## O3-NiO₂, 2D sheet, layer count 4
LDA results
hole mass (harmonic mean over directions): 3.490 m_e

## trigonal HfWC [P31m]
GGA-PBEsol results
bulk modulus: 262 GPa

## tetragonal Sr₂TiPd₃As₄ [P-4m2], neutral Ti antisite on the Pd site (5-fold site), 40-atom cell, chemical potentials of the pure elements
GGA-PBEsol results
formation energy: 1.0 eV

## trigonal ordered CaAuP₀.₅Sb₀.₅ [P3m1]
HSE results
density of states within about 0.2 eV of the Fermi level: 0.044 states/eV per atom

## monoclinic ScSbSe₂Te [Cm]
r2SCAN+rVV10 results
volume: 28 Å³/atom

## (100)-oriented tetragonal Pb₄CdS₃Se₂ surface [I4mm], 4.2 Å thick
r²SCAN results
mean distance to the nearest neighbour: 2.705 Å
distance between the film's outermost nuclei: 5.164 Å
shortest distance between two atoms: 2.611 Å

## KLaS2 [R-3m]
GGA-PBEsol results
volume: 28 Å³/atom
lab value: volume = 28.79 Å³/atom (300 K, diffraction)

## (100)-oriented tetragonal V₄Ru₄Ir₅ surface [I4/m], 4.8 Å thick
GGA-PBEsol results
mean distance to the nearest neighbour: 2.440 Å
distance between the film's outermost nuclei: 4.560 Å
shortest distance between two atoms: 2.381 Å

## (010)-oriented orthorhombic Fe₅NiAl₆ surface [Cmmm], 6.0 Å thick
HISS results
calculated band gap: 0.0 eV

## monoclinic AgCu₂ [Cm], neutral Ag vacancy (site 1 of 3), cell size N_atoms = 36
r²SCAN results
mean outward shift of the defect site's first shell of neighbours: -0.052 Å
largest shift of a host atom: 0.157 Å

## triclinic ordered Ta₀.₅Nb₀.₅VO₅ [P1], neutral vanadium vacancy (5-fold site), 28-atom cell, chemical potentials of the pure elements
r²SCAN results
remark: doubtful
formation energy: 12.2 eV

## SrMnO3 [Pm-3m]
GGA-PBEsol results
magnetic moment: 0.6 μB/atom